Computed values

At the r2SCAN+U+rVV10 level, TlCu5O3 (P-3m1) shows a mean atomic volume of 15 Å^3/atom.
At the r²SCAN level, Re23OsAl24Si24 (Amm2) shows a mean atomic volume of 13 Å^3/atom.
According to r²SCAN, Ni5Ga2N (Imm2) (no spin) has a mean atomic volume of 11 Å^3/atom.
According to r²SCAN, Tl2SiO3 (P4/n) has a mean atomic volume of 21 Å^3/atom.
At the GGA-PBEsol level, RaPdSi (P213) shows a mean atomic volume of 25 Å^3/atom.
In the lab, NbRu (P4/mmm) shows a volume of 15.21 Å³/atom (diffraction). According to r²SCAN, β′-NbRu has a mean atomic volume of 16 Å^3/atom.
In experiments on Sc2W3O12 (Pbcn), the volume is 17.89 Å³/atom (diffraction). At the HSE level, orthorhombic scandium tungstate shows a mean atomic volume of 19 Å^3/atom.
Experimentally, ScAuSn (F-43m) has a volume of 22.04 Å³/atom (diffraction). At the GGA-PBEsol level, half-Heusler ScAuSn (F-43m) shows a mean atomic volume of 22 Å^3/atom.